Computed values

kilchoanite (tricalcium disilicate) (site: Ca1) was studied in PBEsol ΔSCF, scaled to measurement, where its predicted lowest Ce³⁺ 4f → 5d excitation energy equals 3.58 eV.